First-principles data

r²SCAN+U with independent particles and HSE06's gap predicts that Ba2Ni3F12 [P-1] (gap: HSE06, wavelength: 589, thickness: 500) has a high-frequency dielectric constant ε∞ in the independent-particle approximation of 2.79.

DFT (PBE) predicts that Ta5SiC4 [P-6m2] (NM calculation) has a V/N of 12.2 Å³/atom.

HSE06 hybrid DFT gives MgBe(SO4)2 [P-4] a calculated minimum direct band gap of 8.05 eV.

diffusion Monte Carlo on cohesion (with LDA's fixed nodes, against r²SCAN) gives delta-strontium metasilicate a cohesive energy correction ΔE_coh from diffusion quantum Monte Carlo of -0.03 eV/atom.

r²SCAN+rVV10 gives α-PbO2-type manganese difluoride a V/N of 12.6 Å³/atom. Measurements on MnF2 (P42/mnm) find a volume of 13.11 Å³/atom (diffraction).

r2SCAN meta-GGA gives LiMo3Te3 [P63/m] a V/N of 24.0 Å³/atom.

r²SCAN+rVV10 predicts that Lu2CI2 [P-3m1] has a theoretical density of 8.11 g cm⁻³, an E_hull (compound itself excluded from the hull) of -57 meV atom⁻¹ and a cohesion energy of 5.13 eV/atom.

r²SCAN+U gives GdCdAlTiO6 [P21] a V/N of 10.7 Å³/atom.

r2SCAN meta-GGA predicts that ZnCr2F6 [P21/c] has a theoretical density of 4.22 g cm⁻³, an E_hull (compound itself excluded from the hull) of 117 meV atom⁻¹ and a cohesion energy of 4.17 eV/atom.

DFT (PBE) gives Sb2SiO5 [P-421m] a net magnetic moment μ of 0.00 μ_B/atom.

r²SCAN+U gives NaNiRuO4 [P-1] a maximum atomic magnetic moment μ_max of 1.57 Bohr magnetons, a magnetisation μ0M of 0.00 T and an energy by which FM order is favored over the best competing order of -95.6 meV per magnetic atom.

r2SCAN meta-GGA gives URuIr2 [P4/mmm] a theoretical density of 18.73 g cm⁻³, a cohesion energy of 7.13 eV/atom and a DOS(EF) of 0.546 per eV per atom.

r2SCAN meta-GGA predicts that K3Ca2MnBi3 [P4/nmm] has a theoretical density of 4.32 g cm⁻³, an E_hull (compound itself excluded from the hull) of 32 meV atom⁻¹ and a cohesion energy of 2.56 eV/atom.

DFT (PBE) predicts that YIr2Ga2 [P4/nmm] has a theoretical density of 11.10 g cm⁻³, an E_hull (compound itself excluded from the hull) of -8 meV atom⁻¹, a cohesion energy of 5.53 eV/atom and a DOS(EF) of 0.45 per eV per atom.

HSE06 hybrid DFT gives KNaO [P4/nmm] a calculated minimum direct band gap of 3.87 eV, a theoretical density of 2.64 g cm⁻³ and an E_hull (compound itself excluded from the hull) of 10 meV atom⁻¹.

r2SCAN meta-GGA predicts that NaCr5Se8 [P-1] has a maximum atomic magnetic moment μ_max of 3.20 Bohr magnetons, a magnetisation μ0M of 0.60 T, a magnitude of the spin polarization at the Fermi level of 100 % and an energy by which FM order is favored over the best competing order of 13 meV per magnetic atom.

r²SCAN+rVV10 gives KRaBi [F-43m] a theoretical density of 5.19 g cm⁻³, an E_hull (compound itself excluded from the hull) of 42 meV atom⁻¹ and a cohesion energy of 2.52 eV/atom.

r2SCAN meta-GGA predicts that calcium acetylide (CaC2) [Pa-3] has a theoretical density of 2.15 g cm⁻³, an E_hull (compound itself excluded from the hull) of 155 meV atom⁻¹ and a cohesion energy of 5.85 eV/atom. Experiment gives CaC2 (I4/mmm) a density of 2.22 g/cm³ (specific gravity).

DD-r²SCANH with spin-orbit coupling predicts that ScNb7O12 [R3] has a calculated E_gap of 1.70 eV.

r2SCAN meta-GGA gives Mg2Al2SbN5 [P21] a V/N of 12.1 Å³/atom.

diffusion Monte Carlo on cohesion (with LDA's fixed nodes, against r²SCAN+rVV10) predicts that chlorine difluoride (ClF2) [P-1] has a cohesive energy correction ΔE_coh from diffusion quantum Monte Carlo of -0.28 eV/atom.

r2SCAN meta-GGA predicts that Li4IrOsO7 [P1] has a maximum atomic magnetic moment μ_max of 1.04 Bohr magnetons and a magnetisation μ0M of 0.09 T.

r²SCAN+rVV10 gives yttrium dioxymonocyanamide (Y2O2(CN2)) [P-3m1] a shear modulus of elasticity of 22 GPa and a modulus of elasticity in tension of 63 GPa.

r²SCAN+rVV10 gives YbMg2Sb2 [P-3m1] a theoretical density of 5.62 g cm⁻³, an E_hull (compound itself excluded from the hull) of -91 meV atom⁻¹ and a cohesion energy of 3.14 eV/atom.

r²SCAN+U+rVV10 predicts that cobalt monoxide (CoO) [P42/mnm] has a current spin polarization along the optimal direction of 0.0 %, a maximal altermagnetic spin-splitting energy of 0.00 eV, an average AM spin splitting of 0.000 eV and an energy gain of the most stable altermagnetic configuration over the lowest non-altermagnetic one of -18.4 meV per magnetic atom.

HSE06 hybrid DFT predicts that PtS [P42/mmc] has a calculated minimum direct band gap of 1.78 eV. Experiment gives PtS (P42/mmc) a band gap of 1.4 eV (powder, diffuse reflectance).

r2SCAN meta-GGA predicts that skutterudite CeRu4Sb12 has a theoretical density of 8.21 g cm⁻³, an E_hull (compound itself excluded from the hull) of -25 meV atom⁻¹, a cohesion energy of 3.91 eV/atom and a DOS(EF) of 0.31 per eV per atom.

r2SCAN meta-GGA gives TlMgGaO4 [R3m] a V/N of 12.2 Å³/atom.

r2SCAN meta-GGA predicts that RbNbWO6 [P3] has a calculated minimum direct band gap of 4.27 eV.

HSE06 hybrid DFT gives BaBe2N2 [I4/mcm] a calculated E_gap of 2.32 eV.

r2SCAN meta-GGA gives WRuB [Pnma] (NM calculation) a shear modulus of elasticity of 144 GPa and a modulus of elasticity in tension of 376 GPa.

r²SCAN+rVV10 predicts that NiSeS [Pc] has a formation enthalpy of -0.29 eV/atom.